Simulation summary

crystal; space group; system; functional; work function φ [eV]; measured
ThPd2Si2; I4/mmm; (114) surface; r²SCAN; 3.74; -
Rh3Pd2; R-3m, No. 166; (0001) facet; RPBE; 4.86; -
MgPdAl; Imma, No. 74; (103) facet; r²SCAN; 4.14; -
Sc3AuN; Pm-3m; (110) surface; r²SCAN; 2.81; -
anti-CdCl2-type Y2C; -; (10-14) facet; r²SCAN+D4; 2.73; Y2C (R-3m): work function 2.9 eV (polycrystal, photoelectron spectroscopy)
Sc3Te2Se2; C2/m; (101) surface; r²SCAN; 3.87; -
Ir4Zn3Si; I4/mmm, No. 139; (116) facet; r²SCAN; 4.83; -
ordered TiGe1.5Si0.5; C222_1, No. 20; (130) facet; r²SCAN; 4.21; -
Ba3InO; Pm-3m, No. 221; (100) facet; r²SCAN; 2.00; -
half-Heusler MgNiSb; F-43m; (100) surface, no spin; r²SCAN; 4.05; -
V2TcRu; Fm-3m, No. 225; (210) facet; r²SCAN; 4.03; -
NbV5C3; C2/m, No. 12; (111) facet; r²SCAN+rVV10; 4.33; -
NbBe3; R-3m, No. 166; (01-12) facet; r²SCAN; 4.12; -
Ag26MgF27; Fm-3m, No. 225; (100) facet; r²SCAN; 4.70; -
β-Mn-type Mo3Al2C; -; (210) facet; r²SCAN+rVV10; 4.41; -
La2Y3Pt4; P2_1/c, No. 14; (001) facet; r²SCAN; 2.90; -
YZrRu2; P4/mmm; (102) surface; GGA-PBEsol; 4.00; -
Ti6Mn5Al; Immm; (101) surface; r²SCAN; 3.87; -
DyRh2P2; P4/nmm, No. 129; (112) facet; r²SCAN; 4.30; -
CeAg2Si2; I4/mmm; (110) surface; r²SCAN; 3.87; -
Zr8C2N3; C2/m; (20-1) surface; r²SCAN; 3.37; -
LaAlSi2; P-3m1; (10-13) surface; r²SCAN; 3.94; -
ThCu2Si2; I4/mmm; (116) surface; r²SCAN; 3.90; -
MnCo5Al4; R-3m, No. 166; (10-17) facet; r²SCAN; 4.54; -
TiRh2Cu; P4/mmm, No. 123; (111) facet; r²SCAN; 4.81; -
WTeSe; C2/m, No. 12; (100) facet; r²SCAN+rVV10; 4.76; -
Sc3CuSi2; Pnma, No. 62; (101) facet; r²SCAN+rVV10; 3.02; -
TaIrSi; Pnma, No. 62; (112) facet; r²SCAN; 4.71; -
NiPtSi2; P2_1/m, No. 11; (11-1) facet, spin-unpolarized; r²SCAN; 4.90; -
BaPt2; Fd-3m; (311) surface; r²SCAN; 2.73; -
Sc3Ir2In3; P-62m, No. 189; (10-10) facet; r²SCAN; 3.92; -
Ti2TaTl; Cmcm, No. 63; (100) facet; r²SCAN; 3.32; -